Benchmark for VO2(M1)

Electronic dielectric constant
- calculated, PBEsol+U, on the structure from r2SCAN+U: 10.53
- calculated, r2SCAN+U shifted to the HSE06 gap: 7.32
- calculated, PBEsol+U: 11.05
- lab: 12 (295 K, infrared micro-transmission)
- lab: 9.7